DFT results

| Formula | Space group | Case | Functional | Remark | Result | expt. |
|---|---|---|---|---|---|---|
| Mg1 O2 Zn1 | P-3m1 | -2.4% uniaxial strain along [11-20] | PET-MAD-S 1.6 (machine-learned potential) | - | V/N 9.4 Å3/atom | - |
| Co1 Ge2 Re1 | P2_1 | - | PBE | doubtful | density of states N(E) averaged over approximately EF ± 0.2 eV 0.425 states/eV per atom | - |
| Ag3 In1 O2 | Cmce | -1.5% biaxial strain in the (100) plane | PBEsol | - | cell parameter a 6.488 Å; lattice constant b 7.648 Å; c lattice constant 8.977 Å; crystallographic density Dx 7.014 g/cm3; mean NN distance 2.083 Å; distance from silver to the closest atom in its first coordination shell 2.040 Å | - |
| orthorhombic tridymite (silica) | C222_1 | +1% uniaxial strain along [100] | PBEsol | - | CBM effective mass 0.56 m0 | SiO2 (amorphous): electron mass 0.5 m_e (film, tunnelling effective mass, thermally grown thin oxide, Fowler-Nordheim tunnelling) |
| hcp copper | - | - | PET-OMat-S (machine-learned potential) | - | Hill shear modulus 48.07 GPa; Hill Young's modulus EH 129.6 GPa; elastic tensor component C11 212.1 GPa; elastic tensor component C12 123.3 GPa; elastic tensor component C13 92.06 GPa; elastic tensor component C33 245.4 GPa | Cu (Fm-3m): shear modulus 46 GPa (99.90% pure), Young's modulus 117 GPa (bulk material) |
| Al1 B1 N2 | P-4m2 | -1.5% biaxial strain in the (001) plane, other dimensions held | GW (G₀W₀@PBEsol) | - | theoretical smallest direct gap 4.613 eV | - |
| Ba1 O6 Pb1 Sn2 | P4/mmm | - | PBE | - | V/N 14.3 Å3/atom | - |
| TlGaS2 (thallium gallium disulfide) | P-6m2 | - | PBE+D4 | - | V/N 24.3 Å3/atom | - |
| MgSe2O5 (magnesium diselenite) | C2/c | +1.2% uniaxial strain along [001] | PBEsol | - | energy difference ΔE with respect to the unstrained lattice 0.118 meV per atom; uniaxial normal stress (compression negative) 0.485 GPa | - |
| Ag1 Au1 Se1 | P6_3/mmc | - | PBEsol | - | crystallographic density Dx 11.21 g/cm3; mean NN distance 2.740 Å; cell parameter a 4.468 Å; c lattice constant 6.576 Å; ⟨d⟩ from the Ag site to its 12 NNs 3.059 Å | - |
| double perovskite Cs2InBiBr6 | Fm-3m | - | PBE | - | Hill shear modulus 7.08 GPa; Hill Young's modulus EH 19.00 GPa; elastic tensor component C11 47.20 GPa; elastic tensor component C12 6.48 GPa; elastic tensor component C44 2.83 GPa | - |
| L10 NiFe | - | -4.5% biaxial strain in the (001) plane | PBEsol | - | V/N 10.2 Å3/atom | unstrained NiFe (P4/mmm): volume 11.49 Å³/atom (diffraction) |
| HgS (mercury sulfide) | P6_3mc | - | HSE06 | - | theoretical band gap 0.40 eV | HgS (hexagonal, P3121): band gap 2.0 eV (300 K) |
| Fe1 Mn1 Ni6 | Cmmm | -1.5% biaxial strain in the (001) plane | r2SCAN+rVV10 | - | density of states N(E) averaged over approximately EF ± 0.4 eV 0.491 states/eV per atom; spin polarization near the Fermi level -36.96 %; maximum atom-resolved spin moment 3.467 μB | - |
| Mo2S3Se | - | sheet, +1.5% uniaxial strain along a shortest lattice vector, other dimensions held | PBEsol | - | CBM effective mass 0.47 m0 | - |
| Sb2Te3 (antimony(III) telluride) | - | sheet | HSE06 | - | E_vac − E_CBM 4.13 eV | - |
| Ba1 Mn1 Sn2 | I4/mmm | - | r2SCAN | - | net magnetic moment μ 0.00 Bohr magnetons per atom | - |
| Nb1 Si4 Ta3 | Pmm2 | - | optB88-vdW | doubtful: it includes the strain energy of another functional's geometry | E_form -0.21 eV atom⁻¹ | - |
| Pb1 S1 Se1 Sn1 | Pmm2 | +1.5% shear strain between [010] and [100] | PBE | - | energy difference ΔE with respect to the unstrained lattice 0.323 meV per atom; stress in shear 0.243 GPa | - |
| Al3 Ga1 In2 P6 | Cm | -1% uniaxial strain along [010] | GFN1-xTB (tight binding) | - | energy difference ΔE with respect to the unstrained lattice 0.659 meV per atom; uniaxial normal stress (compression negative) -0.922 GPa | - |
| anatase HfO2 | I41/amd | - | GW (G₀W₀@PBEsol) | - | theoretical band gap 6.39 eV | HfO2 (phase not stated): band gap 5.78 eV |
| MnBr2 | C2/m | at 0.5 GPa | rev-vdW-DF2 | - | maximum atom-resolved spin moment 4.362 μB | MnBr2 (trigonal, P-3m1) at ambient pressure: ordered moment 5 μB (for Mn, 1.35 K) |
| Hf2 Nb1 O8 Ti1 | P2 | +0.75% uniaxial strain along [010] | MACE-MPA-0 (machine-learned potential) | - | energy difference ΔE with respect to the unstrained lattice 0.259 meV per atom; uniaxial normal stress (compression negative) 0.850 GPa | - |
| Ag1 Al12 Cu1 Ir2 | P3m1 | at 20 GPa | PBEsol | - | theoretical band gap 0.00 eV | - |